Simulation summary

## ordered Na₀.₅Li₀.₅NbO₃ (R3, no. 146), -2.4% uniaxial strain along [0001], other dimensions held
GLLB-SC results
electron effective mass m*: 1.73 m_0

## In8P7As (Fmm2), +2% biaxial strain in the (001) plane
PET-OMAD-S (machine-learned potential) results
E_strained − E_unstrained: 5.347 meV per atom
average of the two in-plane principal stresses (tension taken as positive): 1.615 GPa

## Si2 Ti1 V1 (Pmm2, no. 25), +1.2% biaxial strain in the (010) plane
r²SCAN results
a-axis length: 3.480 Å
lattice constant b: 7.388 Å
c-axis lattice parameter: 8.573 Å
volumetric mass density: 4.670 g/cm³
average distance from each atom to its closest neighbor: 2.525 Å
shortest bond length from V to its first coordination sphere: 2.495 Å

## Al1 C1 N1 Zr1 (P4/mmm, no. 123), +0.75% biaxial strain in the (001) plane
GGA-PBEsol results
a-axis length: 3.147 Å
c-axis lattice parameter: 4.504 Å
volumetric mass density: 5.368 g/cm³
average distance from each atom to its closest neighbor: 2.226 Å
shortest bond length from Al to its first coordination sphere: 2.226 Å
longest Al–neighbour distance in the first coordination sphere: 2.252 Å

## Al1 Ga1 O3 (R3m, no. 160)
GGA-PBEsol results
a-axis length: 3.076 Å
c-axis lattice parameter: 17.54 Å
volumetric mass density: 5.013 g/cm³
average distance from each atom to its closest neighbor: 1.888 Å

## Co2 Fe3 Pd1 (P4/mmm, no. 123)
revPBE results
remark: doubtful: it includes the strain energy of another functional's geometry
ΔHf: -0.07 eV/atom

## In2 N5 Sc2 Y1 (Immm, no. 71), +1.6% biaxial strain in the (001) plane
MACE-MPA-0+D3(BJ) (machine-learned potential) results
atomic volume: 12.7 A^3/atom

## ordered Si₀.₂₅Ge₀.₇₅ (P4̄m2, no. 115), -3% biaxial strain in the (001) plane
HSE results
computed lowest direct band-gap energy E_dir: 1.347 eV

## Bi1 Ge1 Sb3 Sn1 Te8 (Pm, no. 6)
PET-OMat-S (machine-learned potential) results
ΔHf: -0.02 eV/atom

## NbRe2 (P-3m1)
revPBE results
remark: without LO-TO splitting
highest-frequency Γ mode without LO–TO splitting: 215 cm⁻¹

## Co1 Ni3 Si8 (R3̄m, no. 166), +1% biaxial strain in the (0001) plane, other dimensions held
GGA-PBE results
density of electronic states g(E) within roughly 0.4 eV on either side of the Fermi level: 0.242 states/eV per atom
E_strained − E_unstrained: 2.729 meV per atom
average of the two in-plane principal stresses (tension taken as positive): 3.397 GPa

## Mo1 O8 Ti2 Zr1 (C222, no. 21)
LAK results
remark: doubtful: it includes the strain energy of another functional's geometry
ΔHf: -3.12 eV/atom

## C2 Hf1 Nb1 (P4/mmm, no. 123), -0.8% biaxial strain in the (100) plane
GGA-PBE results
c-axis lattice parameter: 4.516 Å
volumetric mass density: 10.47 g/cm³
average distance from each atom to its closest neighbor: 2.258 Å
shortest bond length from C to its first coordination sphere: 2.258 Å
longest C–neighbour distance in the first coordination sphere: 2.278 Å
lattice strain Δd/d0 of the (100) planes: 0.446 %

## GaInNSb (R3m)
rev-vdW-DF2 results
atomic volume: 20.2 A^3/atom

## Cr1 O6 W1 (Pm, no. 6)
GW (G0W0@PBE) results
computed band gap: 3.71 eV

## Ag1 Au5 Sn2 (Pm, no. 6)
MACE-MPA-0 (machine-learned potential) results
remark: doubtful: it relaxed to a cell whose proportions differ from the given one's by over 8%
shear modulus (VRH average): 5.99 GPa
Young's modulus E in the Hill approximation: 17.26 GPa
isotropic Poisson ratio (VRH): 0.441
longitudinal wave speed cL in a polycrystal: 2.014 km s⁻¹
S-wave velocity of the polycrystalline material: 0.655 km s⁻¹
elastic Debye temperature θD: 82.09 K

## Al2 O6 Sr1 Zr1 (R32, no. 155)
GGA-PBEsol results
a-axis length: 5.262 Å
c-axis lattice parameter: 12.75 Å
volumetric mass density: 5.357 g/cm³
average distance from each atom to its closest neighbor: 1.956 Å

## Mo1 Si6 W2 (C222, no. 21), at 2.5 GPa
GGA-PBEsol results
remark: without LO-TO splitting
highest-frequency Γ mode without LO–TO splitting: 428 cm⁻¹

## Cu1 Ir1 Ti2 (P4/mmm, no. 123), on the lattice of Ti2CoCu
WC results
computed band gap: 0.00 eV

## C2 Hf1 Si1 (P6₃mc, no. 186), +1.5% biaxial strain in the (0001) plane, other dimensions held
HSE06@PBE results
computed lowest direct band-gap energy E_dir: 1.953 eV

## InTlS2-III (P63/mmc)
B3LYP results
computed lowest direct band-gap energy E_dir: 2.329 eV
observed: InTlS2 (layered, C2/c): smallest direct gap 2.58 eV (10 K, absorption and reflection spectroscopy)

## Zn5Sn (R32), at 10 GPa
PET-OMAD-S (machine-learned potential) results
atomic volume: 15.1 A^3/atom

## Cu1 Ga1 In4 S8 (F4̄3m, no. 216), +2% biaxial strain in the (111) plane
PET-OMAD-S (machine-learned potential) results
E_strained − E_unstrained: 6.932 meV per atom
average of the two in-plane principal stresses (tension taken as positive): 2.614 GPa

## K2 Nb1 O6 Sb1 (Pmm2, no. 25)
DFT-LDA results
remark: doubtful
harmonic mean of the directional hole effective masses: 1.221 m_0

## ScInN2 (R-3m)
GGA-PBEsol results
remark: without LO-TO splitting
highest-frequency Γ mode without LO–TO splitting: 581 cm⁻¹

## Bi1 Nb1 O6 Sr2 (I4/m, no. 87)
GGA-PBEsol results
computed lowest direct band-gap energy E_dir: 2.125 eV

## HfTiO4 (P-4m2)
GGA-PBE results
remark: doubtful: it includes the strain energy of another functional's geometry
ΔHf: -3.13 eV/atom
observed: HfTiO4 (orthorhombic alpha-PbO2 type, disordered, Pbcn): formation enthalpy -2034 kJ/mol (powder, 298 K, oxide-melt solution calorimetry with tabulated oxide enthalpies)

## Bi2 P2 Te3 (R3̄m, no. 166), on the lattice of Bi2P2Se3
GGA-PBEsol results
density of electronic states g(E) within roughly 0.2 eV on either side of the Fermi level: 0.518 states/eV per atom

## Li1 Nb1 S3 (R3c, no. 161)
HSE06@PBE results
computed lowest direct band-gap energy E_dir: 1.888 eV

## Zn6STe5 (Cm), +2% biaxial strain in the (010) plane, other dimensions held
Stillinger-Weber (force field) results
E_strained − E_unstrained: 9.566 meV per atom
average of the two in-plane principal stresses (tension taken as positive): 2.748 GPa

## K3MnSn2O7 (C2/c)
PBE+U results
a-axis length: 8.374 Å
lattice constant b: 19.26 Å
c-axis lattice parameter: 7.290 Å
lattice angle β of the conventional cell: 119.7 °

## NbSi7C8 (P3m1)
GGA-PBE results
ΔHf: -0.15 eV/atom